Simulation summary

Ti3Ni5 (P4/mmm) was studied in PBEsol, where its C33 equals 316.7 GPa, its C44 equals 70.94 GPa and its VRH Poisson's ratio equals 0.367.
The (0001) surface of CdO (P63/mmc) (11.8 Å film) was studied in r²SCAN, where its surface energy γ equals 0.64 J m-2. When CdO (Fm-3m) is measured, the mean surface energy is 0.5 J/m² (rough surface enthalpy from heat of dissolution of powder, heat of solution calorimetry).
Ti (R-3m, no. 166) was studied in PBEsol, where its DOS near E_F (about ±0.2 eV) equals 1.238 states/eV per atom and its average Fermi velocity equals 2.743 10⁵ m/s.
The (10-10) surface of Ni2Pd (P-3m1, no. 164) (6.7 Å thick film) was studied in PBEsol, where its DOS near E_F (about ±0.2 eV) equals 1.749 states/eV per atom, its electron spin polarization in an energy window around E_F equals -68.01 % and its maximum site-projected spin moment equals 0.839 Bohr magnetons.
Within PET-OMat-S (machine-learned potential), Sn3Ge3Se4Te2 (Cm, no. 8) is found to have a cell volume per atom of 27.9 Å^3/atom.
Within PBEsol, In substituting for Al (site 2 of 4) in TiWPt2Al4 (Pmm2) (1 in 16) is found to have a substitution energy of 1.26 eV.
Within r²SCAN, a Ga_B center in Cu2Rh4Sc2B (I4/mmm, no. 139) (sublattice concentration 1/4) is found to have a substitution energy of 1.99 eV.
The (100) surface of Ni4Pd3Co (I4/mmm, no. 139) (7.4 Å thick film) was studied in HSE06 (remark: doubtful: the cells may be in different spin or electronic states, so their differences needn't come from the stated change), where its net magnetization equals 0.86 μ_B/atom.
A V_Rb (q = 0) center in K2RbI3 (P-3m1, no. 164) (24-atom cell, chemical potentials of the pure elements) was studied in PET-OMat-S (machine-learned potential), where its energy of formation equals 3.20 eV.
Within r²SCAN+D3(BJ), Zr2WMoS8 (Pm) is found to have a DOS near E_F (about ±0.4 eV) of 0.516 states/eV per atom.
Within r²SCAN, the (010) surface of NiPtGe2 (P2_1/m, no. 11) (3.6 Å thick film) is found to have a surface energy γ of 1.05 J m-2.
A neutral Al-on-Ga antisite (site 2 of 3) in Ga3AlP2As2 (Pm) (32-atom cell) was studied in r²SCAN, where its theoretical largest spacing between adjacent energy levels near the Fermi level equals 1.691 eV and its theoretical energy separation between the highest filled and lowest empty states equals 1.691 eV.
Mg3La2YAg3 (Amm2) was studied in LAK (remark: doubtful: it includes the strain energy of another functional's geometry), where its formation energy from the elements equals -0.20 eV atom⁻¹.
Within PET-OMat-S (machine-learned potential), ZnRbP (P6_3/mmc, no. 194) is found to have a G_Hill of 22.54 GPa, an E_Hill of 55.55 GPa, a C11 of 99.37 GPa, a C12 of 29.27 GPa, a C13 of 8.52 GPa and a C33 of 47.66 GPa.
A Fe_Ge center in A15 Mo3Ge (Pm-3n, no. 223) (sublattice concentration 1/8) was studied in PBEsol, where its substitution energy equals 1.02 eV.
Cd3BeS2Te2 (R3m, no. 160) was studied in r²SCAN, where its theoretical largest spacing between adjacent energy levels near the Fermi level equals 0.580 eV and its theoretical energy separation between the highest filled and lowest empty states equals 0.580 eV.
A neutral Cu-on-Al antisite in ScCu9Al2 (C2/m) (36-atom cell, from the pure elements) was studied in PET-OMAD-S (machine-learned potential), where its energy of formation equals 0.87 eV.
The (10-10) surface of Y3PtAl3Si2 (P-62m) (11.8 Å film) was studied in HSE12 (remark: doubtful: it includes the strain energy of another functional's geometry), where its surface energy γ equals 1.19 J m-2.
The (10-10) surface of Au2PdLa3Mg3 (P-62m, no. 189) (13.4 Å thick film) was studied in PBEsol, where its surface energy γ equals 1.11 J m-2.
Within r²SCAN, a neutral Nb vacancy in NbCo4Ni (F-43m) (24-atom cell) is found to have an average outward movement of the atoms coordinating the defect site of -0.006 Å and a maximum host-atom displacement of 0.062 Å.
A slab model of the (001) surface of NbTa10 (~7 Å thick ({510} of the parent cubic lattice), outermost Ta replaced by Ti) was studied in PBEsol, where its ⟨d_NN⟩ equals 2.737 Å, its thickness between the outermost atoms equals 6.140 Å and its distance from a substituted site to the nearest host atom in the film equals 2.709 Å.
Within HSE06, tI32-BaGe3 is found to have a cell volume per atom of 24.2 Å^3/atom.
The (101) surface of SnZn2Ag2 (P4/mbm, no. 127) (10.7 Å thick film) was studied in HSE06 (remark: doubtful: it includes the strain energy of another functional's geometry), where its surface energy γ equals 0.54 J m-2.
Within PBEsol, InAl5As6 (P31m, no. 157) is found to have a harmonic mean of the directional hole effective masses of 0.247 mₑ, a G_Hill of 35.88 GPa, an E_Hill of 91.82 GPa, a mixing energy relative to InAs and AlAs in the P63mc structure of 1.995 meV atom⁻¹, a VRH Poisson's ratio of 0.279 and an empirical Vickers hardness estimate of 5.418 GPa.
The (100) surface of In3Zr (I4/mmm, no. 139) (6.3 Å thick film) was studied in MS-B86bl (remark: doubtful), where its DOS near E_F (about ±0.2 eV) equals 0.798 states/eV per atom.
A vanadium substitutional on Sc in SnTiSc2N (P4/mmm, no. 123) (sublattice concentration 1/12) was studied in r²SCAN, where its unit-cell parameter a equals 4.486 Å, its lattice parameter c equals 4.120 Å, its average of the 2 shortest interatomic distances from the doping site equals 2.224 Å and its relative change in mean atomic volume equals -0.304 %.
The (001) surface of FeRbS2 (C2/c, no. 15) (4.8 Å thick film) was studied in PBEsol, where its ⟨d_NN⟩ equals 2.411 Å, its vertical distance between the film's topmost and bottommost nuclei equals 3.529 Å and its separation of the closest pair of atoms equals 2.061 Å.
Al6Cu3Rh (P3m1, no. 156) was studied in optB88-vdW, where its DOS near E_F (about ±0.4 eV) equals 0.193 states/eV per atom.
Ni2Co (C2/c, no. 15) was studied in r²SCAN+rVV10, where its net magnetization equals 1.11 μ_B/atom.
A Ca_Sr center (next to 4 In and 3 Sn) in SnInSr2 (P2_1/m, no. 11) (sublattice concentration 1/16) was studied in SevenNet-l3i5 (machine-learned potential), where its substitution energy equals 0.09 eV.
Within PBEsol, Zn9Ca2Sr (R-3m, no. 166) is found to have a unit-cell parameter a of 5.479 Å, a lattice parameter c of 25.48 Å, a D_calc of 5.686 g/cm³, a ⟨d_NN⟩ of 2.757 Å and a mean separation ⟨d⟩ between zinc and its 6 closest neighbors of 2.674 Å.
Within LDA, a Ga_Mo center in epsilon-MoO3 (sublattice concentration 1/8) is found to have a theoretical largest spacing between adjacent energy levels near the Fermi level of 0.977 eV and a theoretical energy separation between the highest filled and lowest empty states of 0.977 eV. Measurements on undoped MoO3 (orthorhombic alpha-MoO3, Pnma) find a band gap of 3.2 eV.